Calculated properties

CoOsF6 [No. 148], Zn-on-Co substitution (Zn_Co), sublattice concentration 1/4 by DFT-r2SCAN → largest spin moment on one atom 2.705 μB
Sr4TaTi3O12 [No. 229], neutral vacant O site (Va_O) (next to 2 Ti), periodic cell with 40 atoms by HISS → density of states within about 0.4 eV of the Fermi level 0.177 states/eV per atom
Ga2Ge2O7 [No. 14], Bi-on-Ge substitution (Bi_Ge), sublattice concentration 1/8 by DFT-HSE06 → computed widest gap near the Fermi level 1.623 eV, computed gap between filled and empty levels 1.477 eV, net spin moment of the cell 1 μB, largest spin moment on one atom 0.264 μB
Rh2Pd [No. 139] by r2SCAN+SOC → volume 14.1 Å³/atom
Co2GaGe [No. 225] by DFT-r2SCAN (remark: doubtful: it includes the strain energy of another functional's geometry) → formation energy -0.10 eV/atom
SrPd2Ga [No. 194] by DFT-HSE06 → density of states within about 0.2 eV of the Fermi level 0.390 states/eV per atom
Mg2ZrRh [No. 99], neutral vacant Mg site (Va_Mg) (13-fold site), periodic cell with 32 atoms by DFT-r2SCAN → mean outward shift of the defect site's first shell of neighbours -0.017 Å, largest shift of a host atom 0.278 Å
Hf4NiGe4 [No. 12] by DFT-HSE06 → computed band gap 0.00 eV
Mn5Si3 [No. 193], Cu-on-Mn substitution (Cu_Mn) (15-fold site), sublattice concentration 1/20 by HSEsol (remark: doubtful: the cells may be in different spin or electronic states, so their differences needn't come from the stated change) → net spin moment of the cell 59.14 μB
La2O3 [No. 167] by MACE-MPA-0 (machine-learned potential) → bulk modulus 99 GPa; vs experimental value: La2O3 (P-3m1): bulk modulus 113 GPa (powder, high-pressure equation of state)
Pd6In2SnSb [No. 25] by MACE-MPA-0 (machine-learned potential) → formation energy -0.43 eV/atom
AgAl3 [No. 59], (0 1 0) surface, 8.0 Å thick by r2SCAN+rVV10 (remark: doubtful: it includes the strain energy of another functional's geometry) → surface energy 1.28 J/m2
Ca2MnO4, (010)-oriented film, roughly 14 angstroms thick, using the ordered phase's crystallographic axes, outermost calcium atoms replaced by lead by PBEsol+U → net magnetic moment 0.43 μB/atom
Nb2W2S5Se3 [No. 1], As-on-Se substitution (As_Se) (site 3 of 3), sublattice concentration 1/6 by rVV10 → density of states within about 0.4 eV of the Fermi level 0.590 states/eV per atom
Zr4TeS7 [No. 8] by PET-OMAD-S (machine-learned potential) (remark: doubtful: it includes the strain energy of another functional's geometry) → energy of mixing from ZrTe2 and ZrS2 in the P63mc structure -0.144 meV/atom
Cs2AgNbSe4 [No. 15], Sb-on-Se substitution (Sb_Se), sublattice concentration 1/16 by optB88-vdW (remark: doubtful: it includes the strain energy of another functional's geometry) → substitution energy 2.43 eV
Li7TaO6 [No. 146], Fe-on-Li substitution (Fe_Li) (site 1 of 3), sublattice concentration 1/28 by r2SCAN+rVV10 (remark: doubtful: the run may have ended in a false, metastable or unconverged electronic or spin state) → substitution energy 4.57 eV
YAlN2 [No. 33], (0 1 0) surface, 10.5 Å thick by DFT-r2SCAN → ionization energy 4.01 eV
Sr2Zn4GaSn3 [No. 115], Sb-on-Sn substitution (Sb_Sn) (4-fold site), sublattice concentration 1/12 by r2SCAN+D3(BJ)-ATM (remark: doubtful: it includes the strain energy of another functional's geometry) → substitution energy -0.06 eV
SrCaSCl2 [No. 10] by HSE06+D3(BJ) → volume 26.5 Å³/atom
Lu2Au2In [No. 127], Cd-on-Au substitution (Cd_Au), sublattice concentration 1/12 by PET-OMAD-S (machine-learned potential) → substitution energy 1.03 eV
PbSnSTe [No. 2], neutral vacant Te site (Va_Te) (next to 2 Pb and 4 Sn), pure-element reservoirs, 32-atom supercell by r2SCAN+SOC (remark: doubtful: it includes the strain energy of another functional's geometry) → formation energy 1.47 eV
Hf2MoRu [No. 123], (1 1 0) surface, 9.1 Å thick by DFT-HSE06 → work function 4.30 eV
TiCr2 [Fd-3m], Be substituting for Cr, 1 in 16 by DFT-PBEsol → substitution energy 0.66 eV
LuSBr [No. 59], Se-on-S substitution (Se_S), sublattice concentration 1/8 by HSE06+D3(BJ) → computed widest gap near the Fermi level 3.724 eV, computed gap between filled and empty levels 3.724 eV
Sc3IrRh2Sn3 [No. 189], (10-10) surface, 6.4 Å thick by TM → density of states within about 0.2 eV of the Fermi level 0.795 states/eV per atom
Ga7As5Sb2 [No. 160], Zn-on-Ga substitution (Zn_Ga) (site 6 of 7), doped with 14.3% zinc by vdW-DF-cx → computed gap between filled and empty levels 0.000 eV
Ba2PdCu3Sb4 [No. 115], neutral vacant Ba site (Va_Ba), periodic cell with 30 atoms by DFT-r2SCAN → density of states within about 0.4 eV of the Fermi level 0.428 states/eV per atom
Hf4Ir4Co4ZnIn3 [P-43m] by DFT-PBEsol → density 14.31 g/cm³, mean distance to the nearest neighbour 2.689 Å, lattice constant a 6.274 Å, mean distance from In to its 8 nearest neighbours 2.735 Å, mean distance from Zn to its 8 nearest neighbours 2.665 Å
TiNiSb [No. 216], (1 1 0) surface, 12.5 Å thick by DFT-PBEsol → work function 4.40 eV
Zr5Ru [No. 123] by r2SCAN+SOC → density of states within about 0.4 eV of the Fermi level 1.062 states/eV per atom
KBaVF6 [No. 156], neutral Cu at an interstitial site (Cu_i), pure-element reservoirs, 27-atom supercell by DFT-r2SCAN → formation energy 3.22 eV